Simulation summary

With r²SCAN, we obtain for Ca₅Sb₃F in Pnma, #62 a net magnetic moment μ of 0.00 μB/atom.
With r²SCAN, we obtain for perovskite ScGdO₃ a net magnetic moment μ of 0.00 μB/atom.
Calculations on Be₂AsI in P-3m1, #164 with HSE06+D3 yield a net magnetic moment μ of 0.00 μB/atom.
With r²SCAN, we obtain for AlSr₃P₃ in Cmce, #64 a net magnetic moment μ of 0.00 μB/atom.
Calculations on Ga₃CuLa in I4mm, #107 with r²SCAN yield a net magnetic moment μ of 0.00 μB/atom.
Calculations on AgS₂ in Pnnm, #58 with r²SCAN yield a net magnetic moment μ of 0.00 μB/atom.
With r²SCAN, we obtain for ZrPbS₃ in Pnma, #62 a net magnetic moment μ of 0.00 μB/atom.
With r²SCAN, we obtain for Mg2RuH6 in Fm-3m a net magnetic moment μ of 0.00 μB/atom.
Calculations on NbTaCsS₄ in P2₁/m, #11 with r²SCAN yield a net magnetic moment μ of 0.00 μB/atom.
Calculations on Bi₂O₃ in I4/mmm, #139 with r²SCAN+rVV10 yield a net magnetic moment μ of 0.00 μB/atom.
With r²SCAN+rVV10, we obtain for BiHf₂ in I4/mmm, #139 a net magnetic moment μ of 0.00 μB/atom.
Experiment gives Rh2TbSi2 (I4/mmm) a saturation moment per atom of 1.81 μB (single crystal, in a saturating field, 4.2 K, extraction magnetometry). With r²SCAN, we obtain for Rh₂TbSi₂ in I4/mmm, #139 (remark: 4f moments left out) a net magnetic moment μ of 0.00 μB/atom.
With r²SCAN+rVV10, we obtain for Li₂NaSb in Fm-3m, #225 a net magnetic moment μ of 0.00 μB/atom.
Calculations on Sn₂Cu₂Th in P4/nmm, #129 with r²SCAN yield a net magnetic moment μ of 0.00 μB/atom.
With r²SCAN+rVV10, we obtain for NbRh in P4/mmm a net magnetic moment μ of 0.00 μB/atom.
Calculations on Y2SnI2 in R-3m with optB86b-vdW yield a net magnetic moment μ of 0.00 μB/atom.